Computed values

Task: estimate the r2SCAN+rVV10 result for tetragonal V2H(PO4) (I4_1/amd).
Answer: volume 11.0 Å³ per atom

Q: What does r²SCAN give for fluorite-type VH2?
A: The volume is 6.1 Å³ per atom.
Experiment gives it a volume of 6.49 Å³/atom (diffraction).

Q: What does r²SCAN give for rhombohedral Ba5Bi2O9Cl2 (R-3m)?
A: The share of O p in the valence edge is 96 %.

Task: estimate the optB86b-vdW result for rhombohedral HSi2O3Cl (R3m).
Answer: net moment 0.00 μB per atom

Task: estimate the PBE result for hexagonal Hf3Zr2BSb3 (P6_3/mcm) (compare: elements).
Answer: band gap in PBE 0.00 eV

Task: estimate the PBEsol+DMFT at 600 K with a fixed double counting, paramagnetic result for CrFe2Ge3 (Cmmm) (double counting: fixed, kelvin: 600).
Answer: paramagnet's gap by DMFT 0.0 eV, mass enhancement by DMFT 3.2, electronic heat capacity coefficient γ by DMFT, per formula unit 89.7 mJ/(mol K²), lasting local moment by DMFT 1.3 μB and instantaneous local moment by DMFT 2.32 μB

Q: What does r2SCAN+rVV10 give for Pb2ScNbO6 (R3)?
A: The volume is 13.4 Å³ per atom.

Task: estimate the r²SCAN result for orthorhombic BiOsO4 (Cmcm).
Answer: largest atomic moment 0.88 μB, magnetisation 0.00 T and lead of parallel spins over the best other order -154 meV per magnetic atom

Q: What does the RPA on formation and cohesion (on PBEsol's orbitals) give for La2ScGaO6 (R-3)?
A: The formation energy by the RPA is -3.32 eV per atom.

Task: estimate the r2SCAN+rVV10 result for hexagonal Na3UCl7 (P6_3mc).
Answer: density 3.39 g/cm³, energy above competing phases 52 meV/atom and cohesive energy 3.81 eV/atom

Q: What does r²SCAN give for orthorhombic BaB2C4 (Ama2)?
A: The volume is 13.3 Å³ per atom.

Task: estimate the DD-RSH-CAM with spin-orbit coupling result for rhombohedral ZnInGaS4 (R3m).
Answer: theoretical band gap 1.17 eV